{"compound": "Cs3CoF6", "space_group": "Fm-3m", "method": "DFT-HSE06", "remark": "not the ground state", "computed electronic band gap [eV]": 0.00}
{"compound": "ordered AlSe0.5S0.5", "system": "freestanding sheet", "method": "DFT-PBE", "lowest optical phonon frequency at Γ (imaginary shown as negative) [cm-1]": 71.94}
{"compound": "SrEuAl8", "space_group": "Cmmm", "system": "-4.5% biaxial strain in the (001) plane", "method": "DFT-PBE", "cell volume per atom [Å^3/atom]": 20.7}
{"compound": "alpha-BeI2", "space_group": "Ibam", "method": "rev-vdW-DF2", "remark": "without LO-TO splitting", "highest phonon wavenumber at q = 0 (without LO–TO splitting) [cm-1]": 490}
{"compound": "Ga3Al3AsP5", "space_group": "P1", "system": "+1.5% shear strain between [100] and [001]", "method": "DFT-PBE", "energy relative to the unstrained structure [meV atom⁻¹]": 0.890, "shearing stress [GPa]": 0.895}
{"compound": "ordered Zr0.5Ti0.5O2", "space_group": "Pmn21", "system": "+2.25% shear strain between [100] and [010]", "method": "DFT-PBEsol", "average nearest-neighbor distance [Å]": 1.884, "shortest O–neighbor distance in the first coordination shell [Å]": 1.791, "longest O–neighbour distance in the first coordination sphere [Å]": 2.112}
{"compound": "3R-CuRhO2", "system": "-0.8% uniaxial strain along [1-100]", "experimental value": "unstrained CuRhO2 (3-layer polytype, R-3m): band gap = 1.9 eV (powder, absorption edge in diffuse reflectance)", "method": "DFT-PBEsol", "computed electronic band gap [eV]": 0.61}
{"compound": "TiCrS2", "space_group": "P-3m1", "method": "BLYP", "E_form [eV atom⁻¹]": -1.01}
{"compound": "Ge3C", "space_group": "P3m1", "system": "-2.4% uniaxial strain along [11-20]", "method": "GFN1-xTB (tight binding)", "cell volume per atom [Å^3/atom]": 18.3}
{"compound": "ordered ScIn0.5Ga0.5S3", "space_group": "Cm", "system": "-2% biaxial strain in the (001) plane", "method": "DFT-PBEsol", "a-axis lattice constant [Å]": 12.81, "length of lattice vector b [Å]": 3.671, "unit cell dimension c [Å]": 9.150, "crystallographic density D_x [g/cc]": 3.764, "average nearest-neighbor distance [Å]": 2.389, "shortest In–neighbor distance in the first coordination shell [Å]": 2.419}
{"compound": "MgZnSe2", "space_group": "R3m", "system": "+0.5% uniaxial strain along [11-20]", "method": "DFT-PBEsol", "a-axis lattice constant [Å]": 4.080, "unit cell dimension c [Å]": 20.11, "crystallographic density D_x [g/cc]": 4.240, "average nearest-neighbor distance [Å]": 2.472, "shortest Se–neighbor distance in the first coordination shell [Å]": 2.438, "longest Se–neighbour distance in the first coordination sphere [Å]": 2.578}
{"compound": "Ta2O5", "space_group": "Pmmn", "experimental value": "Ta2O5 (Pmmm): volume = 12.73 Å³/atom (diffraction)", "method": "PET-OMAD-S (machine-learned potential)", "remark": "doubtful", "cell volume per atom [Å^3/atom]": 13.8}
{"compound": "CrVO3", "space_group": "R3c", "method": "DFT (LDA)", "magnetic moment per atom [Bohr magnetons per atom]": 0.20}
{"compound": "HfSiC2", "space_group": "R3m", "method": "GW (G₀W₀@PBE)", "computed smallest direct gap [eV]": 1.693}
{"compound": "LiFeP2O7", "space_group": "P21", "system": "spins alternating (001) planes", "experimental value": "LiFeP2O7 (P21): ordered moment = 4.6 μB (for Fe, at 1.5 K)", "method": "DFT-PBE", "maximum atom-resolved spin moment [μB]": 4.052, "energy relative to the ferromagnetically initialized state [meV per Fe atom]": -33.23}
{"compound": "ZrWTi2C4", "space_group": "R-3m", "system": "-3% biaxial strain in the (0001) plane", "method": "MACE-MPA-0 (machine-learned potential)", "cell volume per atom [Å^3/atom]": 10.6}
{"compound": "TlGaSeTe", "space_group": "P4mm", "system": "at 8 GPa", "method": "SCAN", "computed electronic band gap [eV]": 0.00}
{"compound": "MnCoNi", "space_group": "P3m1", "system": "+3% biaxial strain in the (0001) plane", "method": "MACE-MPA-0 (machine-learned potential)", "energy relative to the unstrained structure [meV atom⁻¹]": 16.11, "average in-plane stress (tensile positive) [GPa]": 6.946}
{"compound": "Ba2RuTaO6", "space_group": "Fm-3m", "method": "DFT-PBE", "magnetic moment per atom [Bohr magnetons per atom]": 0.10}
{"compound": "ordered In0.5Al0.5As0.5Sb0.5", "space_group": "R3m", "system": "-3.6% biaxial strain in the (0001) plane", "method": "PET-OMAD-S (machine-learned potential)", "remark": "without LO-TO splitting", "highest phonon wavenumber at q = 0 (without LO–TO splitting) [cm-1]": 351}
{"compound": "ordered In0.5Ga0.5P0.5Sb0.5", "space_group": "R3m", "system": "+0.75% biaxial strain in the (0001) plane", "method": "MACE-MPA-0 (machine-learned potential)", "lowest optical phonon frequency at Γ (imaginary shown as negative) [cm-1]": 47.64}
{"compound": "rutile HfO2", "experimental value": "HfO2 (phase not stated): Poisson's ratio = 0.25 (bulk value)", "method": "DFT (LDA)", "remark": "doubtful", "elastic constant C11 [GPa]": 298.0, "elastic constant C12 [GPa]": 217.7, "elastic constant C13 [GPa]": 168.9, "elastic constant C33 [GPa]": 516.0, "Poisson's ratio (Voigt–Reuss–Hill average)": 0.305}
{"compound": "CSi3", "space_group": "C2", "method": "DFT-PBE", "cell volume per atom [Å^3/atom]": 15.1}
{"compound": "ordered Sn0.5Ge0.5O2", "space_group": "Cmmm", "method": "SevenNet-0 (machine-learned potential)", "Hill-averaged shear modulus G_H [GPa]": 97.61, "VRH Young's modulus [GPa]": 251.2, "Poisson's ratio (Voigt–Reuss–Hill average)": 0.287, "polycrystalline P-wave velocity [km/s]": 7.179, "v_t (polycrystal) [km/s]": 3.924, "elastic-constant Debye temperature T_D [K]": 583.2}